Calculations on NaCaBiO4 in #91 with hybrid DFT (HSE06) yield a calculated band gap of 3.02 eV. With DFT (r2SCAN), we obtain for Ti5Co8Rh2In5 in I4/mmm a net magnetic moment of 0.00 μB per atom. With DFT (r2SCAN), we obtain for the CsBiMn4Te3(113) surface in #38 a surface energy of 0.31 J/m². With DFT (r2SCAN), we obtain for Y2Mn2O3Se2 in #139 a net magnetic moment of 0.00 μB per atom. Calculations on HgMn4Te4 in #139 with r2SCAN+rVV10 yield a shear modulus of 12 GPa and a Young's modulus of 29 GPa. With DFT (r2SCAN), we obtain for double perovskite LiBa2ReO6 a volume of 13.4 Å³ per atom. Calculations on antifluorite Na2Se in Fm-3m with SCAN yield a volume of 25.5 Å³ per atom. As measured, Na2Se (Fm-3m) has a volume of 26.31 Å³/atom (diffraction). With r2SCAN+DMFT at 600 K with a fixed double counting, paramagnetic, we obtain for half-Heusler VFeSb a largest instantaneous local moment along one axis by DMFT of 1.81 μB and a paramagnet's largest lasting local moment along one axis by DMFT of 0.05 μB. Calculations on BiPd2ZrS6 in #2 with r2SCAN+rVV10 yield a formation energy of -0.78 eV per atom. Calculations on DyZr3N2 in #139 with DFT (r2SCAN) (remark: 4f moments left out) yield a net magnetic moment of 0.00 μB per atom. With r2SCAN+U, we obtain for Cu3NiO6 in R3 a largest atomic moment of 1.07 μB, a magnetisation of 0.13 T and a size of the spin polarisation at Fermi level of 100 %. With hybrid DFT (HSE06), we obtain for NiB2O4 in C2/c a formation energy of -2.22 eV per atom. Calculations on chalcopyrite zinc germanium arsenide with AFQMC on cohesion (against r2SCAN+rVV10) yield a correction by AFQMC to the cohesive energy of -0.15 eV per atom. With r2SCAN+rVV10, we obtain for SbTe2 in P-3 (no spin) a volume of 33.9 Å³ per atom. With hybrid DFT (HSE06), we obtain for strontium zirconate (SrZrO3) in #74 a calculated band gap of 5.13 eV. Calculations on Sn2NbSiS6 in #4 with r2SCAN+rVV10 yield a density of 3.88 g/cm³, an energy above competing phases of 48 meV/atom, a cohesive energy of 4.47 eV/atom and a states at Fermi level of 0.30 per eV per atom. Calculations on LaSc3O6 in Pc with DFT (r2SCAN) yield a formation energy of -3.79 eV per atom. With DFT (r2SCAN), we obtain for ZrTcBN in #63 a bulk modulus of 291 GPa. With r2SCAN+U, we obtain for LiCoBr2Cl in P-1 a net magnetic moment of 0.00 μB per atom. With r2SCAN+U, we obtain for delafossite CuCoO2 in R-3m a shear modulus of 74.4 GPa and a Young's modulus of 199 GPa. With DFT-PBEsol, we obtain for Ti4CoPd11 in #38 a volume of 14.2 Å³ per atom. Calculations on AgTiVO5 in #139 with DFT (r2SCAN) yield a density of 3.46 g/cm³, an energy above competing phases of 187 meV/atom and a cohesive energy of 5.52 eV/atom. With r2SCAN+rVV10, we obtain for InSn2As in Pmmn a bulk modulus of 48 GPa. With DFT (r2SCAN), we obtain for ZnGaN2 in #156 (spin polarization neglected) a volume of 12.3 Å³ per atom.